Calculated properties

r2SCAN+rVV10 predicts that Pb3ZnSe2Te2 (Amm2, no. 38) (remark: doubtful) has a m_e* of 0.18 mₑ. DFT (PBEsol) gives PdPtAs4 (P2_1/c, no. 14) a polycrystalline shear wave velocity of 2.856 km/s and a Θ_D (elastic) of 362.2 K. r2SCAN+D3(BJ)+SOC predicts that NaBa4CuC2O10 (I-42m, no. 121) (under an applied pressure of 3 GPa) has a mean atomic volume of 13.9 Å³ per atom. rVV10 predicts that MoSSe (Cm, no. 8) has a lowest zone-center optical phonon frequency (negative if imaginary) of 115.5 cm^-1. DFT (PBEsol) gives Ga5NP3As (Imm2, no. 44) a bulk elastic modulus of 93 GPa. PET-OMAD-S (machine-learned potential) gives ordered Sc0.5In0.5N (R-3m, no. 166) (biaxially strained by +2.4% in the (0001) plane) a mean atomic volume of 12.3 Å³ per atom. HSE06 hybrid DFT gives Cd2AsI (I-42d) a formation energy from the elements of -0.44 eV atom⁻¹. optB86b-vdW gives CuAu (P6/mmm, no. 191) a formation energy from the elements of 0.12 eV atom⁻¹. As measured, CuAu (P4/mmm) has a formation enthalpy of -18 kJ/mol. MACE-MPA-0 (machine-learned potential) gives LiZnPO4 (I-4, no. 82) a mean atomic volume of 12.5 Å³ per atom. When LiZnPO4 (Cc) is measured, the volume is 11.97 Å³/atom (diffraction). rVV10 predicts that Hf3S2SeTe3 (R3) (-1% biaxial strain in the (0001) plane) has a lowest zone-center optical phonon frequency (negative if imaginary) of 59.94 cm^-1. PET-OMat-S (machine-learned potential) gives Zr2Ti2GeSi (P4mm, no. 99) (biaxially strained by +1% in the (001) plane) (remark: without LO-TO splitting) a top zone-centre optical mode of 325 cm^-1. HSE12s+SOC gives Mg3Ir2RhSi3 (P-62m, no. 189) a calculated energy gap of 0.00 eV. DFT-LDA predicts that Al4PAs2Sb (R3m, no. 160) has a hole effective mass m_h* harmonically averaged over directions of 0.264 mₑ. DFT (PBEsol) predicts that IrCu3 (P6_3/mmc, no. 194) has a ρ(300 K) of 17.0 μΩ cm. MACE-MPA-0 (machine-learned potential) gives KTlSn2Br6 (R3, no. 146) a lowest zone-center optical phonon frequency (negative if imaginary) of 30.75 cm^-1. PET-OMat-S (machine-learned potential) predicts that Nb5Cr (Cmmm, no. 65) has a G_VRH of 23.68 GPa, a Young's modulus (Voigt–Reuss–Hill average) of 68.05 GPa, a ν_H of 0.437, a polycrystalline longitudinal sound velocity of 5.041 km/s, a polycrystalline shear wave velocity of 1.690 km/s and a Θ_D (elastic) of 221.6 K. PET-MAD-S 1.6 (machine-learned potential) gives ZnHg3S2Te2 (R3m, no. 160) a bulk elastic modulus of 47 GPa. PBE0 predicts that Na2GeBr2Cl2 (Cmmm, no. 65) (under uniaxial strain of +3% in the [010] direction) has a calculated lowest direct bandgap of 4.559 eV. r2SCAN meta-GGA gives YSc2InN4 (Cmmm, no. 65) (biaxially strained by +1% in the (001) plane) a strain energy per atom of 2.959 meV atom⁻¹ and an average in-plane stress (tensile positive) of 4.005 GPa. DFT (PBEsol) predicts that K3NaMoWO8 (P3m1, no. 156) (remark: without LO-TO splitting) has a top zone-centre optical mode of 942 cm^-1. BLYP predicts that AgSbO2 (Pnma) (remark: doubtful: it includes the strain energy of another functional's geometry) has a formation energy from the elements of -0.86 eV atom⁻¹. r2SCAN meta-GGA gives ZrCu2Ge (P6_3/mmc, no. 194) a formation energy from the elements of -0.35 eV atom⁻¹. HSE06 hybrid DFT gives SrAlZn2Ga (Imm2, no. 44) a calculated energy gap of 0.00 eV. PET-OMat-S (machine-learned potential) gives K4H2ClBr (P2/m, no. 10) (biaxially strained by +3% in the (001) plane) a mean atomic volume of 30.6 Å³ per atom.